{"compound": "L12 MgPt3", "method": "r²SCAN", "remark": "doubtful", "density of states within about 0.2 eV of the Fermi level [states/eV per atom]": 0.927, "mean Fermi velocity [10⁵ m/s]": 4.173}
{"compound": "CdCu2GeSeSTe2", "space_group": "Cm", "method": "rev-vdW-DF2", "density of states within about 0.2 eV of the Fermi level [states/eV per atom]": 0.114}
{"compound": "In2Al2PSb3", "space_group": "P3m1", "method": "HSE06", "calculated smallest direct gap [eV]": 0.267}
{"compound": "AcLi2BSe3S", "space_group": "Cm", "method": "HSE06", "calculated smallest direct gap [eV]": 2.314}
{"compound": "AgCd", "space_group": "I4_1/amd", "method": "PBEsol+D3(BJ)", "density of states within about 0.2 eV of the Fermi level [states/eV per atom]": 0.265}
{"compound": "ordered Mg0.4Hg0.6Se0.6Te0.4", "space_group": "R3m", "system": "+1.5% biaxial strain in the (0001) plane", "method": "r²SCAN", "remark": "without LO-TO splitting", "highest zone-center phonon [cm-1]": 301}
{"compound": "GaY2Te", "space_group": "R-3m", "method": "r²SCAN", "resistivity from phonons at 300 K (in the basal plane) [μΩ cm]": 36.94, "resistivity from phonons at 300 K (along c) [μΩ cm]": 100.5, "electron-phonon coupling constant λ": 0.381, "electrons' mean free path at 300 K [nm]": 5.973}
{"compound": "Ga4InN5", "space_group": "Immm", "method": "PBEsol", "hole mass (harmonic mean over directions) [m_e]": 0.610, "shear modulus (Hill average) [GPa]": 130.6, "Young's modulus (Hill average) [GPa]": 325.7, "highest zone-centre vibration of the computed cell [cm⁻¹]": 628.0, "Poisson's ratio (Hill average)": 0.247, "longitudinal speed of sound in a polycrystal [km/s]": 7.131}
{"compound": "calcium hexafluoroplumbate (CaPbF6)", "space_group": "Fm-3m", "method": "BLYP", "volume [Å³/atom]": 21.3}
{"compound": "Ni2B", "space_group": "I4/mcm", "system": "+2% biaxial strain in the (001) plane", "expt.": "unstrained Ni2B (I4/mcm): volume 8.82 Å³/atom (diffraction)", "method": "PET-MAD-S 1.6 (machine-learned potential)", "volume [Å³/atom]": 8.7}
{"compound": "TaWRu4Pt2", "space_group": "I4/mmm", "method": "PBEsol", "lowest optical phonon at the zone centre (negative if imaginary) [cm⁻¹]": 54.13}
{"compound": "ordered Ga0.5Al0.5Sb", "space_group": "R3m", "system": "at 4 GPa", "method": "vdW-DF3-opt2", "calculated smallest direct gap [eV]": 0.445}
{"compound": "Ge3Pb5", "space_group": "R3m", "method": "r²SCAN", "lowest optical phonon at the zone centre (negative if imaginary) [cm⁻¹]": 15.61}
{"compound": "ordered Ga0.8Al0.2P0.8As0.2", "space_group": "Imm2", "system": "-1.6% biaxial strain in the (010) plane", "method": "WC", "calculated smallest direct gap [eV]": 1.218}
{"compound": "ordered SnS1.5Se0.5", "space_group": "P3m1", "method": "r2SCAN+D3(BJ)", "remark": "doubtful: it relaxed to a cell whose proportions differ from the given one's by over 8%", "volume [Å³/atom]": 23.4}
{"compound": "HfTlLiF6", "space_group": "P312", "method": "HSE06", "lowest optical phonon at the zone centre (negative if imaginary) [cm⁻¹]": 41.20}
{"compound": "RbNaAg2Se2Te4", "space_group": "C2", "method": "r²SCAN", "volume [Å³/atom]": 32.1}
{"compound": "Sn2O", "space_group": "P-3m1", "method": "r²SCAN", "lowest optical phonon at the zone centre (negative if imaginary) [cm⁻¹]": -190.8}
{"compound": "Sc2Se", "space_group": "P-3m1", "method": "MS-PBEl", "density of states within about 0.2 eV of the Fermi level [states/eV per atom]": 1.218, "mean Fermi velocity [10⁵ m/s]": 2.189}
{"compound": "half-Heusler PtErSb", "method": "HSE06", "remark": "doubtful", "calculated band gap [eV]": 0.59}
{"compound": "AlKGeO4", "space_group": "I-4", "method": "HSE06", "calculated smallest direct gap [eV]": 5.973, "hole mass (harmonic mean over directions) [m_e]": 3.374}
{"compound": "Y10PN", "space_group": "P2/m", "method": "SG4", "volume [Å³/atom]": 27.9}
{"compound": "SnSi2P3", "space_group": "P1", "method": "LDA", "remark": "doubtful: it includes the strain energy of another functional's geometry", "formation energy [eV/atom]": -0.04}
{"compound": "La4O4TeS", "space_group": "Cmmm", "system": "+1.6% biaxial strain in the (100) plane", "method": "r²SCAN", "lowest optical phonon at the zone centre (negative if imaginary) [cm⁻¹]": 40.81, "mean electronic relative permittivity": 5.609, "long-wavelength refractive index (mean over directions)": 2.368}
{"compound": "AuZrBeLi", "space_group": "F-43m", "method": "RPA@r2SCAN", "formation energy [eV/atom]": -0.23}
{"compound": "SrAgSCl", "space_group": "P4/nmm", "method": "PET-OMAD-S (machine-learned potential)", "bulk modulus [GPa]": 46}
{"compound": "Al4CdSr", "space_group": "Cmmm", "method": "PBEsol", "density of states within about 0.4 eV of the Fermi level [states/eV per atom]": 0.465, "highest zone-centre vibration of the computed cell [cm⁻¹]": 309.6}
{"compound": "InTlF2", "space_group": "Imma", "method": "r2SCAN+rVV10", "density [g/cm³]": 7.546, "mean distance to the nearest neighbour [Å]": 2.361, "lattice constant a [Å]": 4.983, "lattice constant b [Å]": 5.029, "lattice constant c [Å]": 12.55, "mean distance from Tl to its 5 nearest neighbours [Å]": 2.654}
{"compound": "VTi3CN3", "space_group": "Pmm2", "method": "PBEsol", "formation energy [eV/atom]": -1.54}
{"compound": "Cu2IrAg", "space_group": "Pmmm", "system": "on the lattice of Ru2IrAg", "method": "vdW-DF3-opt2", "density of states within about 0.2 eV of the Fermi level [states/eV per atom]": 0.889, "mean Fermi velocity [10⁵ m/s]": 3.507}
{"compound": "CdBeSe2", "space_group": "Cm", "system": "-0.75% biaxial strain in the (010) plane", "method": "r²SCAN", "lowest optical phonon at the zone centre (negative if imaginary) [cm⁻¹]": 38.95, "mean electronic relative permittivity": 6.143, "long-wavelength refractive index (mean over directions)": 2.479}
{"compound": "ordered Hf0.25Zr0.5Ti0.25O2", "space_group": "P-42m", "method": "PET-OMat-S (machine-learned potential)", "volume [Å³/atom]": 11.0}